Within HSE, a Hg-on-Cd substitution (HgCd) in CsCdBiBr₆ [P312, no. 149] (1 in 6) is found to have a calculated widest gap near the Fermi level of 3.721 eV and a calculated gap between filled and empty levels of 3.721 eV.
In the lab, undoped HgSe (F-43m) shows a band gap of 0.0 eV (zero-gap material). A Pt-on-Hg substitution (PtHg) in cinnabar-type mercury selenide [P3₂21, no. 154] (1 in 12) was studied in HSE, where its calculated widest gap near the Fermi level equals 0.906 eV and its calculated gap between filled and empty levels equals 0.906 eV.
Experiment gives undoped Ag2CO3 (monoclinic, P21/m) a band gap of 2.5 eV. A Fe-on-Ag substitution (FeAg) in monoclinic silver carbonate (1 in 12) was studied in DD-RSH-CAM (remark: doubtful: the moment doesn't fit the electron count, so bands are partly filled on this k-mesh), where its calculated widest gap near the Fermi level equals 1.962 eV, its calculated gap between filled and empty levels equals 0.000 eV, its net spin moment of the cell equals 3.5 μB and its largest spin moment on one atom equals 3.546 μB.
Within HSE, EuFCl [P4/nmm] is found to have a calculated widest gap near the Fermi level of 2.878 eV, a calculated gap between filled and empty levels of 2.878 eV and a largest spin moment on one atom of 6.861 μB.
A neutral P antisite on the Zn site (PZn) in Zn₂PBr [P-4m2, no. 115] (32-atom cell) was studied in vdW-DF2, where its calculated widest gap near the Fermi level equals 0.486 eV and its calculated gap between filled and empty levels equals 0.486 eV.
Within r²SCAN, a Sn-on-Zr substitution (SnZr) in zirconium germanate [C2/c, no. 15] (1 in 4) is found to have a calculated widest gap near the Fermi level of 3.578 eV and a calculated gap between filled and empty levels of 3.578 eV.
Within r²SCAN, a Ba-on-Rb substitution (BaRb) in Cs₃RbHg₂Sn₂ [Pm, no. 6] (1 in 4) is found to have a calculated widest gap near the Fermi level of 0.272 eV and a calculated gap between filled and empty levels of 0.000 eV.
Sc₅In₂N₇ [C2/m, no. 12] was studied in GGA-PBEsol (remark: doubtful: it relaxed to a cell whose proportions differ from the given one's by over 8%), where its calculated widest gap near the Fermi level equals 0.814 eV and its calculated gap between filled and empty levels equals 0.814 eV.
In the lab, AgAlS2 (chalcopyrite, I-42d) shows a band gap of 3.13 eV. Within GW (G0W0 from r²SCAN), silver aluminum sulfide [R-3m, no. 166] is found to have a calculated widest gap near the Fermi level of 2.722 eV and a calculated gap between filled and empty levels of 2.722 eV.
Within LDA, neutral interstitial K (Kᵢ) in KAgC₂ [P4/mmm, no. 123] (32-atom cell) is found to have a calculated widest gap near the Fermi level of 2.164 eV and a calculated gap between filled and empty levels of 0.000 eV.
SrLa₂S₂F₄ [I4/mmm, no. 139] was studied in DSH, where its calculated widest gap near the Fermi level equals 3.607 eV and its calculated gap between filled and empty levels equals 3.607 eV.
Within r²SCAN, an O-on-F substitution (OF) in Ag₈SF₆ [R-3, no. 148] (1 in 12) is found to have a calculated widest gap near the Fermi level of 0.220 eV and a calculated gap between filled and empty levels of 0.000 eV.
In experiments on undoped AlH3 (R-3c), the optical gap is 3.72 eV (powder, UV-vis diffuse reflectance absorption edge). Zn substituting for Al (site 1 of 2) in AlH3 [Cmcm] (1 in 18) was studied in B3PW91, where its calculated widest gap near the Fermi level equals 2.906 eV, its net spin moment of the cell equals 0.995 μB and its largest spin moment on one atom equals 0.081 μB.
Within HSE, a Zn-on-In substitution (ZnIn) (site 2 of 2) in Sc₄In₃N₇ [Immm, no. 71] (1 in 6) is found to have a calculated widest gap near the Fermi level of 2.584 eV and a calculated gap between filled and empty levels of 0.000 eV.
A S-on-P substitution (SP) (site 4 of 6) in GaAl₂P₃ [Pm, no. 6] (1 in 12) was studied in LDA, where its calculated widest gap near the Fermi level equals 1.289 eV and its calculated gap between filled and empty levels equals 0.000 eV.
Mg3Hg2ZnTe6 [P3m1] was studied in HSE, where its calculated widest gap near the Fermi level equals 1.003 eV and its calculated gap between filled and empty levels equals 1.003 eV.